DFT results

LaCeCu2Sn2 in P-3m1, +3% biaxial strain in the (11-20) plane, other dimensions held
functional: GGA-PBE
remark: doubtful
electronic DOS in a window of about ±0.2 eV centered on the Fermi energy: 1.672 states/eV per atom
ΔE vs. the undeformed cell: 18.98 meV atom⁻¹

rhombohedral barium metatitanate in R3m, +4.5% biaxial strain in the (0001) plane
functional: GGA-PBEsol
theoretical energy gap: 2.5 eV
experiment: unstrained BaTiO3 (P4mm): band gap = 3.2 eV

Nb6CoCu in Pm-3, +1.6% uniaxial strain along [001], other dimensions held
functional: r²SCAN
mean NN distance: 2.599 Å
shortest Nb nearest-neighbour distance: 2.504 Å
longest Nb–neighbour distance in the first coordination sphere: 3.143 Å

SnGeSe2 in P2_1/m
functional: HSE06@PBE
theoretical energy gap: 1.0 eV

BaTiS3 in P3m1
functional: optB88-vdW
remark: without LO-TO splitting
highest-frequency Γ mode without LO–TO splitting: 397 cm^-1
experiment: BaTiS3 (hexagonal room-temperature phase, P63cm): highest zone-centre phonon = 385 cm⁻¹ (300 K, polarized Raman)

Y2CdSe4 in P-6m2, at 1.5 GPa
functional: revPBE
volume per atom: 33 A^3/atom

CsAgO in Cmcm
functional: GGA-PBEsol
remark: without LO-TO splitting
highest-frequency Γ mode without LO–TO splitting: 520 cm^-1

LuLaSn6 in P4/mmm
functional: GGA-PBE
volume per atom: 27 A^3/atom

Nb2AsP in Pc, at 3 GPa
functional: GGA-PBE
unit cell dimension a: 4.799 Å
lattice parameter b: 4.798 Å
lattice constant c: 6.228 Å
calculated density: 7.320 g cm⁻³
mean NN distance: 2.553 Å
shortest As nearest-neighbour distance: 2.570 Å

β′-NbRu, at 6 GPa
functional: GGA-PBEsol
volume per atom: 15 A^3/atom
experiment: NbRu (P4/mmm) at ambient pressure: volume = 15.88 Å³/atom (diffraction)

ZrPtS4 in P2/m, +1.5% biaxial strain in the (100) plane, other dimensions held
functional: HSE06@PBE
theoretical energy gap: 1.4 eV

Ge3N4 in I-43d
functional: MACE-MPA-0 (machine-learned potential)
empirically estimated Vickers hardness: 13.60 GPa
longitudinal acoustic velocity (polycrystalline average): 7.381 km s⁻¹
transverse sound velocity v_t of the polycrystalline aggregate: 4.042 km s⁻¹
Debye temperature derived from elastic moduli: 589.6 K
experiment: Ge3N4 (Fd-3m): nanoindentation hardness = 31 GPa (polycrystal, nanoindentation)

ZrMoN2 in P4/mmm
functional: LDA
heat of formation: -1.3 eV per atom

InGa2SbAs2 in P3m1
functional: GGA-PBEsol
heat of formation: -0.2 eV per atom

GeSi2N4 in Pm, -0.75% biaxial strain in the (100) plane
functional: HSE06@PBE
theoretical smallest direct gap: 5.135 eV

Pt5RuGe2Si in Pm
functional: r²SCAN
electronic DOS in a window of about ±0.2 eV centered on the Fermi energy: 0.503 states/eV per atom

defect chalcopyrite zinc selenogallate in I-4
functional: r²SCAN
calculated density: 5.106 g cm⁻³
mean NN distance: 2.428 Å
unit cell dimension a: 5.566 Å
lattice constant c: 10.93 Å
average nearest-neighbor distance at the 4-coordinate Zn site: 2.466 Å
experiment: density = 5.21 g/cm³ (defect chalcopyrite, structure assignment uncertain), a = 5.496, c = 10.99 Å (defect chalcopyrite, 298 K, structure uncertain)

Pb4SnS4Te in R3m, +4.5% uniaxial strain along [010]
functional: LDA
volume per atom: 26 A^3/atom

CoNiAl in I4mm, +3% uniaxial strain along [110]
functional: GGA-PBE
unit cell dimension a: 2.897 Å
lattice constant c: 8.403 Å
calculated density: 6.809 g cm⁻³
mean NN distance: 2.460 Å
shortest Al nearest-neighbour distance: 2.458 Å
longest Al–neighbour distance in the first coordination sphere: 2.494 Å

HfZr3S8 in P-42m, at 6 GPa
functional: GGA-PBE
(V − V_0)/V_0: -5.289 %

Sc2InN3 in Immm
functional: PET-MAD-S 1.6 (machine-learned potential)
volume per atom: 12 A^3/atom

La2Co2I in P-6m2
functional: GGA-PBE
lowest zone-center optical phonon frequency (negative if imaginary): 47.80 cm^-1

Ru4RhCoAl6 in P4mm, +0.75% biaxial strain in the (001) plane
functional: GGA-PBE
theoretical energy gap: 0.0 eV

NaBiS2 in R-3m, +1.6% biaxial strain in the (0001) plane
functional: GGA-PBEsol
direction-averaged hole mass m_h (harmonic mean): 0.781 mₑ
ΔE vs. the undeformed cell: 3.337 meV atom⁻¹
mean in-plane stress σ_∥ (positive = tensile): 1.478 GPa

TiSeTe, nanosheet
functional: GGA-PBEsol
remark: doubtful
vacuum work function: 4.8 eV

Janus SnSSe
functional: HSE
theoretical energy gap: 1.5 eV
experiment: SnSSe (alloy, P-3m1): band gap = 1.59 eV (nanostructure, diffuse reflectance)

Nb2Se5 in Cmmm
functional: GGA-PBE
calculated density: 4.602 g cm⁻³
mean NN distance: 2.516 Å
unit cell dimension a: 4.993 Å
lattice parameter b: 16.76 Å
lattice constant c: 5.008 Å
average Se-site bond length (first coordination sphere): 2.565 Å

CoTiAl2 in R3m
functional: PET-OMat-S (machine-learned potential)
remark: without LO-TO splitting
highest-frequency Γ mode without LO–TO splitting: 318 cm^-1

RbBiO2 in R-3m
functional: GGA-PBEsol
volume per atom: 18 A^3/atom

Ag3Cu3Sn2 in Pmm2, -0.5% biaxial strain in the (001) plane
functional: GGA-PBEsol
theoretical energy gap: 0.0 eV

HfSiW2O10 in Pmm2
functional: GGA-PBEsol
heat of formation: -2.4 eV per atom

Ba2SnTiO6 in Pmm2
functional: GGA-PBE
volume per atom: 14 A^3/atom